| Crystal | Space group | Method | Formation energy [eV/atom] | observed |
|---|---|---|---|---|
| AuIn₃O₆ | P-1 | r2SCAN | -1.40 | - |
| BaO₃Sr₂ | P-3m1 | r2SCAN | -2.88 | - |
| InPO₄·H₂O | P-1 | r2SCAN | -1.86 | - |
| GeO₈Ti₃ | C222 | r2SCAN | -2.92 | - |
| TlCuSe2 | I-42d | r2SCAN | -0.30 | formation enthalpy -0.2519 eV/atom (298 K, EMF with liquid electrolyte) |
| MnO₆Sr₂Ta | P2₁/c | r2SCAN+U | -3.09 | - |
| O₃RbU | Pm-3m | r2SCAN+U | -3.16 | formation enthalpy -1521 kJ/mol (298.15 K, solution calorimetry) |
| CaO₃Te | P2₁ | r2SCAN | -2.12 | CaO3Te (phase not stated): formation enthalpy -1123 kJ/mol |
| CaCu₄P₂ | P4₂/mnm | r2SCAN | -0.51 | - |
| SrNbF6 | R-3m | r2SCAN | -3.62 | - |
| Cr₄Se₈Sn | F-43m | r2SCAN | -0.73 | - |
| AlInTe₄Zn | I-4 | r2SCAN+rVV10 | -0.51 | - |
| Cu₆La₆O₁₇ | C2/m | r2SCAN | -2.24 | - |
| C₂H₆KN₄O₄P | Fdd2 | r2SCAN+rVV10 | -1.00 | - |
| La-123 (Ba₂Cu₃LaO₇) | - | r2SCAN | -2.03 | - |
| InS₃Sb | C2/m | r2SCAN+rVV10 | -0.46 | - |
| N₈ScZr₆ | Fm-3m | r2SCAN | -1.90 | - |
| Sr4MgRe2O12 | R-3m | r2SCAN | -2.66 | - |
| LiO₃Ta | Pnma | r2SCAN | -2.83 | LiO3Ta (hexagonal, R3c): formation enthalpy -1419.2 kJ/mol (298 K) |
| N₂SZr₂ | P-3m1 | r2SCAN | -1.97 | - |
| K2Pb(SO4)2 | R-3m | r2SCAN | -1.85 | - |
| WC-type CMo | - | r2SCAN | -0.16 | formation enthalpy -8.4 kJ/mol (simple hexagonal, 298 K) |
| BNa₂O₅U | Cmcm | r2SCAN+U | -2.85 | - |
| BiCu2F6 | C2/m | r2SCAN | -1.98 | - |